crystal, space group, system, lab value, method, remark, highest optical phonon frequency at Γ [cm^-1]
ordered GaTe0.5S0.5, "R3m, no. 160", -, -, PET-OMat-S (machine-learned potential), without LO-TO splitting, 195
Sn5MgS4Te2, "P3m1, no. 156", keeping the Cd5MgS4Te2 lattice, -, DFT (r2SCAN), without LO-TO splitting, 333
ordered In0.8Al0.2As0.8Sb0.2, "R3m, no. 160", -, -, DFT (r2SCAN), without LO-TO splitting, 356
ZnCd2Se3, "P3m1, no. 156", uniaxial strain ε = -1% along [0001], -, DFT (r2SCAN), without LO-TO splitting, 233
Na2AuBi, "Cmcm, no. 63", -, -, SevenNet-0 (machine-learned potential), without LO-TO splitting, 154
SrPdAuSi2, "I-4m2, no. 119", -, -, hybrid DFT (HSE06), without LO-TO splitting, 336
Rh3Sn, Pm-3m, -, -, WC, without LO-TO splitting, 217
SnTaNbO6, "Cm, no. 8", (001) plane strained biaxially by +0.5%, -, SevenNet-l3i5 (machine-learned potential), without LO-TO splitting, 794
RbNiAsF6, "P3, no. 143", keeping the RbNiSbF6 lattice, -, DFT-PBEsol, without LO-TO splitting, 483
Y2OH4, "R-3m, no. 166", -, -, HSEsol, without LO-TO splitting, 1533
SrCO3, R3m, "+2% uniaxial strain along [1-100], other dimensions held", "unstrained SrCO3 (Pnma): highest zone-centre phonon = 1546 cm⁻¹ (298 K, Raman spectroscopy)", hybrid DFT (HSE06), without LO-TO splitting, 1480
MgNiCuZn, "F-43m, no. 216", P = 10 GPa, -, DFT (r2SCAN), without LO-TO splitting, 350
Cu3Si, "Pm-3m, no. 221", keeping the Cu3Ge lattice, -, optB88-vdW, without LO-TO splitting, 212
VRh, "P2/m, no. 10", (001) plane strained biaxially by +2%, -, hybrid DFT (HSE06), without LO-TO splitting, 305
Be2Cd3STe4, "Imm2, no. 44", P = 2 GPa, -, DFT-PBEsol, without LO-TO splitting, 552
V3Mo2, "R-3m, no. 166", -, -, DFT-PBEsol, without LO-TO splitting, 277